- trigonal Al2NP (11-20) (space group P3m1), 15.7 Å slab: HSE06 computed bandgap 1.32 eV
- CuPt-type AlInP2: HSE06@PBE computed bandgap 2.06 eV [measured: Al0.5In0.5P (alloy, F-43m): smallest direct gap = 2.61 eV (film, 6e+17 carriers per cm³, p-type cladding layer in laser structure, photoreflectance)]
- trigonal tin(IV) oxide (0001) (space group P3_221), 8.4 Å slab: r2SCAN computed bandgap 2.37 eV [measured: bulk SnO2 (phase not stated): band gap = 3.5 eV (before swift heavy ion irradiation)]
- rhombohedral GaInPAs (space group R3m): HSE06@PBE computed bandgap 0.74 eV
- hcp elemental ruthenium (space group P6_3/mmc): r2SCAN+SOC computed bandgap 0.00 eV [measured: band gap = 0 eV (a metal, no gap)]
- rhombohedral NiCoGe2Si2 (11-20) (space group R3m), 7.8 Å slab: PBE computed bandgap 0.00 eV
- ZnIn2Te4 (space group I-42m): PBEsol computed bandgap 0.61 eV [measured: ZnIn2Te4 (β, chalcopyrite type): band gap = 1.4 eV]
- orthorhombic NiMg3C4 (0 1 0) (space group Immm), 4.3 Å slab: r2SCAN computed bandgap 0.73 eV
- ScInN2 (space group P4/mmm), (110) surface, 9.1 Å film: PBE computed bandgap 0.00 eV
- monoclinic W2S3Se (space group P2/m), two-dimensional crystal, 1-layer: PBE+D3(BJ) computed bandgap 1.82 eV
- InTe (space group R3m): HSE06@PBE computed bandgap 0.66 eV [measured: InTe (tetragonal TlSe-type, I4/mcm): band gap = 0.4 eV (77 K, scanning tunnelling spectroscopy)]
- tetragonal AgSrSF (1 0 0) (space group P4/nmm), 8.1 Å slab: r2SCAN computed bandgap 1.27 eV
- ε-indium(II) selenide: LDA (VWN) (remark: doubtful: the gap is so narrow that the bands may be crossed or inverted) computed bandgap 0.10 eV [measured: band gap = 1.31 eV (4 K, near-band-edge photoluminescence peak)]
- rhombohedral Ge4Te3Se (space group R3m): PBE computed bandgap 0.34 eV
- InS (space group P63/mmc): HSE06@PBE computed bandgap 1.55 eV [measured: InS (orthorhombic, Pnnm): band gap = 1.9 eV]
- SnCu3, (0001)-oriented slab, ca. 9 Å thick: r2SCAN+D3(BJ) computed bandgap 0.00 eV